- AuPtBa₂ in Amm2, No. 38: r2SCAN mean atomic volume 31.5 Å^3/atom
- Ir₂La₃C₂Br₂ in Immm, No. 71: r²SCAN+rVV10 ΔHf -1.08 eV per atom
- rhombohedral BiI₃ in R3̄, No. 148: r²SCAN+rVV10 ΔHf -0.51 eV per atom; vs lab value: formation enthalpy -150.6 kJ/mol (298 K)
- MgK₂H₄ in I4/mmm, No. 139: DD-RSH-CAM computed E_gap 6.15 eV
- WO₂I₂ in Imm2, No. 44: r²SCAN+D4 ρ 6.29 g cm⁻³, E_hull (compound itself excluded from the hull) -28 meV per atom; vs lab value: WO2I2 (monoclinic): density 6.39 g/cm³ (298 K)
- Ho3SbO3 in C2/m: r2SCAN mean atomic volume 18.1 Å^3/atom; vs lab value: volume 18.28 Å³/atom (293 K, diffraction)
- B₂O₃ in Fdd2, No. 43: r2SCAN ρ 2.15 g cm⁻³, E_hull (compound itself excluded from the hull) 37 meV per atom, cohesive energy per atom 6.65 eV per atom; vs lab value: B2O3 (amorphous, vitreous): density 1.81 g/cm³; B2O3 (phase not stated): cohesive energy 3145.7 kJ/mol (298.15 K, enthalpy of atomisation at 298 K)
- CsGeI₃ in P6₃/mmc, No. 194, temperature: 300: PET-OMAD, anharmonic (SCPH) (on a structure that the potential relaxed and DFT didn't) static ω_min in the supercell (SCPH, ML potential, T = 300 K) 4 cm^-1, SCPH static frequency of the lowest cell-doubling phonon at 300 K with an MLIP 4 cm^-1, anharmonicity metric σA (MLFF-based SCPH, T = 300 K) 0.43, MLIP-based SCPH lattice vibrational free energy at 300 K -105.7 meV per atom